crystal & space group & case & method & remark & result & experimental value \\
\hline
MgB2CGe & Pmn2_1 & - & PET-OMat-S (machine-learned potential) & without LO-TO splitting & top zone-centre optical mode 1145 1/cm & - \\
GaAlN2 & Pm & - & DFT-PBEsol & - & average volume per atom 8.9 Å^3/atom & - \\
MnSi2O5 & C2/c & no spin & DFT-PBEsol & - & energy referenced to the solution from a ferromagnetic initial guess 2347 meV per Mn atom & - \\
Ti5Ga4 & P6_3/mcm & ε = +3% along [0001], all other strain components zero & optB88-vdW & - & DOS within ~0.4 eV of E_F 1.127 states/eV per atom & - \\
Si2CGe & Pmn2_1 & biaxial ε_∥ = +1.5%, (001) plane & DFT-PBE & - & DOS within ~0.2 eV of E_F 0.114 states/eV per atom & - \\
CeB6 & Pm-3m & - & WC & - & net magnetic moment μ 0.09 μB per atom & - \\
ordered SrTi0.5Hf0.5O3 & Amm2 & - & DFT-PBE & - & E_form -3.26 eV/atom & - \\
Ti4TaNb2Al9 & Pmmm & +1% biaxial strain in the (010) plane & PET-OMat-S (machine-learned potential) & - & average volume per atom 16.6 Å^3/atom & - \\
high quartz (SiO2) & - & - & revPBE & - & calculated smallest direct gap 5.940 eV & SiO2 (P42/mnm): optical gap 8.75 eV (single crystal, 290 K, optical absorption threshold) \\
FeSeS & Pmn21 & +2.4% biaxial strain in the (100) plane & PBE+rVV10L & - & calculated E_gap 0.34 eV & - \\
ZrS2 & - & sheet & PET-MAD-S 1.6 (machine-learned potential) & - & average two-dimensional elastic modulus E_2D 73.89 N/m & - \\
ordered In0.5Ga0.5P0.5Sb0.5 & Pmn2_1 & - & PBE+D3 & doubtful: it includes the strain energy of another functional's geometry & E_form -0.20 eV/atom & - \\
NiClI & - & sheet, in-plane strain: +1.2%, biaxial & DFT-PBE & doubtful & ionization potential (IP) 4.85 eV & - \\
Ag3Al4 & I4/mmm & - & DFT (LDA) & doubtful & DOS within ~0.2 eV of E_F 0.310 states/eV per atom & - \\
periclase (MgO) & - & +2% [111] uniaxial strain & DFT-r2SCAN & - & hole eff. mass (directional harmonic avg.) 0.893 m_e & - \\
RhAg4 & I4/m & - & DFT-PBE & - & DOS within ~0.4 eV of E_F 0.554 states/eV per atom & - \\